Calculated properties

When ordered K1.5Na0.5Mo0.5W0.5O4 (P3m1, No. 156) (+0.5% uniaxial strain along [11-20]) is calculated with r2SCAN, the total energy per atom referenced to zero strain is 0.061 meV per atom and the uniaxial tensile stress (negative in compression) is 0.234 GPa.
When InGaAlAs3 (P3m1, No. 156) is calculated with GFN1-xTB (tight binding), the elastic tensor component C44 is 12.43 GPa, the Voigt-Reuss-Hill Poisson ratio ν_VRH is 0.368, the empirically predicted hardness H_V is 2.640 GPa, the longitudinal sound speed in the polycrystalline material is 4.065 km s⁻¹, the transverse sound velocity v_t of the polycrystalline aggregate is 1.858 km s⁻¹ and the θ_D from elastic constants is 216.6 K.
We ran PBEsol on Mo3Ni (Cmmm) and found that its ΔH_f is 0.04 eV per atom.
When Ti2GeN (R-3m) is calculated with PET-OMAD-S (machine-learned potential), the ΔH_f is -1.32 eV per atom.
When CuNiO2 (C2/m, No. 12) (-1% biaxial strain in the (001) plane) is calculated with LDA, the near-Fermi-level density of states (DOS, window half-width ≈ 0.2 eV) is 0.368 states/eV per atom, the average Fermi velocity is 2.360 10⁵ m/s, the spin polarization near the Fermi level is 51.71 % and the largest local magnetic moment (spin contribution) is 0.991 Bohr magnetons.
When Cu2ZnSnSe4 (I-42m) (-2.4% uniaxial strain along [110]) is calculated with r2SCAN, the lowest zone-center optical phonon frequency (negative if imaginary) is 58.66 1/cm.
When Ti3Co2IrAl6 (Cmmm, No. 65) is calculated with HSE06, the bulk elastic modulus is 153 GPa.
Experimentally, CdSe (P63mc) has a thermal conductivity of 6.2 W/(m K) (wurtzite, single crystal), a thermal conductivity of 6.2 W/(m K) (hexagonal, point group 6mm, single crystal, in the basal plane, 293 K) and a thermal conductivity of 6.9 W/(m K) (hexagonal, single crystal, along c). We ran r2SCAN on wurtzite CdSe (P6_3mc, No. 186) and found that its lowest zone-center optical phonon frequency (negative if imaginary) is 33.98 1/cm, its average lattice thermal conductivity at 300 K is 8.116 W/(m K), its in-plane (⊥ c) lattice thermal conductivity at 300 K is 7.776 W/(m K), its κ_L along the c axis at 300 K is 8.795 W/(m K) and its average lattice thermal conductivity of the isotopically pure crystal at 300 K is 8.345 W/(m K).
We ran r2SCAN on Ba2MgB2O6 (R-3m, No. 166) and found that its elastic tensor component C33 is 113.2 GPa, its elastic tensor component C44 is 13.78 GPa, its Voigt-Reuss-Hill Poisson ratio ν_VRH is 0.366, its longitudinal sound speed in the polycrystalline material is 5.250 km s⁻¹, its transverse sound velocity v_t of the polycrystalline aggregate is 2.410 km s⁻¹ and its θ_D from elastic constants is 349.2 K.
When Pb4SeTe3 (P4/mmm) (-3% biaxial strain in the (110) plane) is calculated with GFN1-xTB (tight binding), the average volume per atom is 27.4 Å3/atom.
We ran PBEsol on Mn4Zn3GaGe4 (Amm2, No. 38) and found that its near-Fermi-level density of states (DOS, window half-width ≈ 0.4 eV) is 0.447 states/eV per atom, its spin polarization near the Fermi level is -21.71 %, its isotropic shear modulus μ (Hill approximation) is 63.40 GPa, its Young's modulus (Voigt–Reuss–Hill average) is 162.5 GPa, its highest phonon frequency at q = 0 for the cell used in the calculation is 282.5 1/cm and its largest local magnetic moment (spin contribution) is 2.099 Bohr magnetons.
When BaSrIr4Ge4 (Cmmm) (on the lattice of SrCaIr4Ge4) is calculated with MACE-MPA-0 (machine-learned potential), the lowest zone-center optical phonon frequency (negative if imaginary) is 81.43 1/cm.
When Zr3Hf2NbN6 (P3m1, No. 156) is calculated with MACE-MPA-0 (machine-learned potential), the lowest zone-center optical phonon frequency (negative if imaginary) is 66.62 1/cm.
When WCu5 (P-62m, No. 189) is calculated with r2SCAN, the theoretical bandgap energy is 0.00 eV.
We ran r2SCAN on Mg4S2SeTe (Pm) and found that its effective mass of electrons is 0.25 m₀.
When CsCl-type IrAl (-2.25% uniaxial strain along [001]) is calculated with HSE06, the near-Fermi-level density of states (DOS, window half-width ≈ 0.2 eV) is 0.155 states/eV per atom, the average Fermi velocity is 4.367 10⁵ m/s, the total energy per atom referenced to zero strain is 8.373 meV per atom and the uniaxial tensile stress (negative in compression) is -8.894 GPa.
We ran r2SCAN on IrPtSi2 (Pmc21) and found that its ΔH_f is -0.78 eV per atom.
In experiments on unstrained FePt (P4/mmm), the net moment is 1.7 μB/atom. We ran r²SCAN-L on FePt (P4/mmm, No. 123) (on the lattice of TaPt) and found that its magnetization M is 1.73 μ_B/atom.
Experimentally, unstrained Ga2O3 (α, corundum, R-3c) has a band gap of 5.1 eV. We ran BLYP on corundum-type Ga2O3 (-2.4% biaxial strain in the (10-10) plane) and found that its theoretical bandgap energy is 1.99 eV.
We ran HSE06 on Al5P3BiSb (R3m) and found that its theoretical direct gap E_g,dir is 0.551 eV.
We ran PBEsol on ordered Ag2CdSiSe3.5S0.5 (Pm, No. 6) and found that its longitudinal sound speed in the polycrystalline material is 3.736 km s⁻¹, its transverse sound velocity v_t of the polycrystalline aggregate is 1.675 km s⁻¹ and its θ_D from elastic constants is 193.8 K.
When Si3Ge2Sn (I-4m2) is calculated with GFN1-xTB (tight binding), the lowest zone-center optical phonon frequency (negative if imaginary) is 50.36 1/cm.
We ran PBEsol on antiperovskite Gd3AlC and found that its near-Fermi-level density of states (DOS, window half-width ≈ 0.2 eV) is 0.562 states/eV per atom, its spin polarization near the Fermi level is -17.81 % and its largest local magnetic moment (spin contribution) is 6.923 Bohr magnetons.
We ran PBEsol on InGaSSe2 (Cc, No. 9) (-0.5% biaxial strain in the (010) plane) (remark: without LO-TO splitting) and found that its highest phonon wavenumber at q = 0 (without LO–TO splitting) is 370 1/cm.